Calculated properties

CoPt2 [C2/m]
functional: SOGGA11
magnetization M: 0.86 μ_B/atom

MnNi₇ [Fm3̄m], -1.5% isotropic strain within the (001) plane
functional: DFT (PBEsol)
magnetization M: 0.96 μ_B/atom

MnGaGe [P4/nmm], -3.6% biaxial strain in the (100) plane, other dimensions held
functional: rVV10
magnetization M: 0.56 μ_B/atom
experiment: unstrained MnGaGe (P4/nmm): saturation moment per atom = 0.5533 μB (4.2 K, saturation magnetization)

CrFeCoSi [F-43m]
functional: BLYP
magnetization M: 0.75 μ_B/atom
experiment: CrFeCoSi (alloy, Fm-3m): saturation moment per atom = 0.705 μB (saturation magnetization)

O₆PbRuTe [P312], +2% equibiaxial strain in (0001), other strain components zero
functional: DFT (LDA)
magnetization M: 0.22 μ_B/atom

BiGeNd [Cmcm]
functional: hybrid DFT (HSE06)
magnetization M: 1.02 μ_B/atom

D019 Co₃W [P6₃/mmc], -3% isotropic strain within the (101̄0) plane
functional: r2SCAN+rVV10
magnetization M: 0.32 μ_B/atom

HfS₄Se₂V₂ [P3̄m1]
functional: HISS
magnetization M: 0.26 μ_B/atom